DFT results

terbium iron garnet (Tb3Fe5O12) in Ia-3d, #230 by rVV10 → elastic constant C33 243 GPa, elastic constant C44 65.8 GPa, elastic constant C66 65.8 GPa
rock-salt palladium hydride by vdW-DF3-opt2 → volume 8.7 Å³ per atom [observed: volume 8.52 Å³/atom (diffraction)]